Calculated properties

Crystal, Space group, Case, observed, Theory, Minimum direct G0W0 band gap (r2SCAN starting point) [eV], "Eg,dir − Eg (G0W0 on r2SCAN) [eV]"
CsSbF₆ (cesium hexafluoroantimonate), "Fm-3m, #225", -, -, G₀W₀@r2SCAN, 11.49, 0.00
ClLuSe, "Pmmn, #59", -, -, G₀W₀@r2SCAN, 3.95, 0.09
LuSe₂Tl, "R-3m, #166", start: r²SCAN, -, G₀W₀@r2SCAN, 2.95, 1.07
La₂Se₄Sr, "I-42d, #122", -, -, G₀W₀@r2SCAN, 3.21, 0.00
AsGaTeZn, "Pmn2₁, #31", start: r²SCAN, -, G₀W₀@r2SCAN, 1.68, 0.00
LiMgPO₄ (lithium magnesium phosphate), "R3, #146", start: r²SCAN, -, G₀W₀@r2SCAN, 8.94, 0.06
stishovite (silica), -, -, "optical gap 8.75 eV (single crystal, 290 K, optical absorption threshold)", G₀W₀@r2SCAN, 9.14, 0.00
B2 calcium oxide, -, -, "CaO (phase not stated): smallest direct gap 6.93 eV (85 K, from exciton states)", G₀W₀@r2SCAN, 5.81, 0.35